crystal & space group & system & method & remark & result & experiment \\
\hline
D022 Ga₃Nb & - & (001) in-plane biaxial strain of +1.5% & LDA & - & near-Fermi-level density of states (DOS, window half-width ≈ 0.2 eV) 0.159 states/eV per atom; Fermi velocity averaged over the Fermi surface 3.432 10⁵ m/s; energy difference ΔE with respect to the unstrained lattice 7.374 meV per atom; mean in-plane stress (negative in compression) 5.069 GPa & - \\
MoNb₂CN₂ & P3m1 & - & PBEsol & - & near-Fermi-level density of states (DOS, window half-width ≈ 0.2 eV) 0.234 states/eV per atom; isotropic shear modulus μ (Hill approximation) 222.7 GPa; Hill-averaged Young's modulus 549.5 GPa; elastic tensor component C11 596.4 GPa; elastic tensor component C12 235.0 GPa; elastic tensor component C13 158.9 GPa & - \\
AlB2-type YB₂ & - & at a pressure of 12 GPa & r²SCAN & - & near-Fermi-level density of states (DOS, window half-width ≈ 0.2 eV) 0.281 states/eV per atom; Fermi velocity averaged over the Fermi surface 6.541 10⁵ m/s; direction-averaged Drude plasma frequency 5.377 eV; free-carrier plasma energy in the ab plane 5.620 eV; ħω_p,c 4.854 eV; direction-averaged resistivity scaling figure of merit (ρ0λ) 11.59 10⁻¹⁶ Ω m² & - \\
MoSiC₂ & P-4m2 & - & optB88-vdW & - & near-Fermi-level density of states (DOS, window half-width ≈ 0.2 eV) 0.550 states/eV per atom & - \\
fluorite-type Ga₂Au & - & at a pressure of 10 GPa & PBEsol & - & near-Fermi-level density of states (DOS, window half-width ≈ 0.2 eV) 0.270 states/eV per atom; Fermi velocity averaged over the Fermi surface 11.68 10⁵ m/s; direction-averaged Drude plasma frequency 7.887 eV; direction-averaged resistivity scaling figure of merit (ρ0λ) 10.56 10⁻¹⁶ Ω m² & - \\
FeB-type TiSi & Pnma & - & LDA & - & near-Fermi-level density of states (DOS, window half-width ≈ 0.2 eV) 0.303 states/eV per atom & - \\
Zr2TiN3 & P-3m1 & - & WC & - & near-Fermi-level density of states (DOS, window half-width ≈ 0.2 eV) 0.339 states/eV per atom & - \\
NiCuSn & P3m1 & - & LDA (VWN) & - & near-Fermi-level density of states (DOS, window half-width ≈ 0.2 eV) 0.558 states/eV per atom; Fermi velocity averaged over the Fermi surface 5.746 10⁵ m/s & - \\
CsCl-type CuPd & - & uniaxial [110] strain of -2% & LDA & doubtful & near-Fermi-level density of states (DOS, window half-width ≈ 0.2 eV) 0.710 states/eV per atom & - \\
fluorite-type LaH₂ & Fm-3m & (001) in-plane biaxial strain of +0.5% & PBEsol & - & near-Fermi-level density of states (DOS, window half-width ≈ 0.2 eV) 0.320 states/eV per atom; Fermi velocity averaged over the Fermi surface 5.050 10⁵ m/s; direction-averaged Drude plasma frequency 3.922 eV; free-carrier plasma energy in the ab plane 3.899 eV; ħω_p,c 3.968 eV; direction-averaged resistivity scaling figure of merit (ρ0λ) 16.85 10⁻¹⁶ Ω m² & LaH2 (Fm-3m): plasma energy 3.88 eV (film, ellipsometry) \\
CuMgPdSn & F-43m & - & PBEsol & - & near-Fermi-level density of states (DOS, window half-width ≈ 0.2 eV) 0.247 states/eV per atom; Fermi velocity averaged over the Fermi surface 11.06 10⁵ m/s; isotropic shear modulus μ (Hill approximation) 31.00 GPa; Hill-averaged Young's modulus 85.05 GPa; elastic tensor component C11 123.4 GPa; elastic tensor component C12 104.2 GPa & - \\
InTi₂C & P6₃/mmc & biaxially strained by +2% in the (0001) plane, cell otherwise fixed & r²SCAN & - & near-Fermi-level density of states (DOS, window half-width ≈ 0.2 eV) 0.299 states/eV per atom; energy difference ΔE with respect to the unstrained lattice 13.43 meV per atom; mean in-plane stress (negative in compression) 6.845 GPa & - \\
Ti2ZrC3 & I4/mmm & - & PBEsol & - & near-Fermi-level density of states (DOS, window half-width ≈ 0.2 eV) 0.137 states/eV per atom; isotropic shear modulus μ (Hill approximation) 175.6 GPa; Hill-averaged Young's modulus 425.9 GPa; elastic tensor component C11 476.9 GPa; elastic tensor component C12 147.2 GPa; elastic tensor component C13 111.8 GPa & - \\
rock-salt TiN & Fm-3m & at 7.5 GPa & r²SCAN & - & near-Fermi-level density of states (DOS, window half-width ≈ 0.2 eV) 0.397 states/eV per atom; Fermi velocity averaged over the Fermi surface 7.457 10⁵ m/s & - \\
VTa₂CN₂ & P3m1 & constrained to the Ta₂NbCN₂ lattice & LDA & - & near-Fermi-level density of states (DOS, window half-width ≈ 0.2 eV) 0.532 states/eV per atom & - \\
Mo₃TaN₄ & P-6m2 & - & RPBE & - & near-Fermi-level density of states (DOS, window half-width ≈ 0.2 eV) 0.338 states/eV per atom & - \\
Nb3W3Al2 & R32 & - & WC & - & near-Fermi-level density of states (DOS, window half-width ≈ 0.2 eV) 0.925 states/eV per atom & - \\
Ag & - & (001) in-plane biaxial strain of +1.5% & WC & - & near-Fermi-level density of states (DOS, window half-width ≈ 0.2 eV) 0.265 states/eV per atom; Fermi velocity averaged over the Fermi surface 14.10 10⁵ m/s; direction-averaged Drude plasma frequency 9.181 eV; free-carrier plasma energy in the ab plane 9.190 eV; ħω_p,c 9.163 eV; direction-averaged resistivity scaling figure of merit (ρ0λ) 8.370 10⁻¹⁶ Ω m² & unstrained Ag (Fm-3m): plasma energy 9.01 eV (from infrared optical properties), plasma energy 9.02 eV (Drude fit to optical data), plasma energy 9 eV \\
AuScGe & P6₃mc & (0001) in-plane biaxial strain of +1% & PBE & doubtful & near-Fermi-level density of states (DOS, window half-width ≈ 0.2 eV) 0.186 states/eV per atom & - \\
LaRu2P2 & I4/mmm & on the lattice of LaRu2Si2 & r²SCAN & - & near-Fermi-level density of states (DOS, window half-width ≈ 0.2 eV) 0.421 states/eV per atom; direction-averaged Drude plasma frequency 3.698 eV; free-carrier plasma energy in the ab plane 2.928 eV; ħω_p,c 4.886 eV; direction-averaged resistivity scaling figure of merit (ρ0λ) 19.62 10⁻¹⁶ Ω m²; ρλ figure of merit for basal-plane transport 29.23 10⁻¹⁶ Ω m² & - \\
NiSe & P6₃/mmc & constrained to the NiS lattice & PW91 & - & near-Fermi-level density of states (DOS, window half-width ≈ 0.2 eV) 0.503 states/eV per atom; largest local magnetic moment (spin contribution) 0.000 μ_B & - \\
A15 V₃Sb & - & - & PBE & doubtful & near-Fermi-level density of states (DOS, window half-width ≈ 0.2 eV) 0.562 states/eV per atom & - \\
CuAgIrAl & P3m1 & constrained to the RuIrAgCu lattice & PBEsol & - & near-Fermi-level density of states (DOS, window half-width ≈ 0.2 eV) 0.444 states/eV per atom; Fermi velocity averaged over the Fermi surface 5.894 10⁵ m/s; direction-averaged Drude plasma frequency 6.208 eV; free-carrier plasma energy in the ab plane 6.294 eV; ħω_p,c 6.030 eV; direction-averaged resistivity scaling figure of merit (ρ0λ) 9.712 10⁻¹⁶ Ω m² & - \\
ZrP₂ & P6/mmm & - & WC & - & near-Fermi-level density of states (DOS, window half-width ≈ 0.2 eV) 0.590 states/eV per atom; Fermi velocity averaged over the Fermi surface 7.175 10⁵ m/s & - \\